Debye temperature: theory against experiment

### LaV2Al20 (Fd-3m)
| source | value | notes |
|---|---|---|
| HSE06 | 560 K | calculated |
| LDA | 563 K | calculated |
| PBEsol | 557 K | calculated |
| measured | 525 K | CeCr2Al20-type cubic, ceramic, calorimetric, heat capacity |
| measured | 430 K | CeCr2Al20-type cubic, powder, calorimetric, heat capacity |

### W2B (I4/mcm)
| source | value | notes |
|---|---|---|
| r2SCAN | 452 K | calculated |
| measured | 373 K | calorimetric, low-temperature specific heat |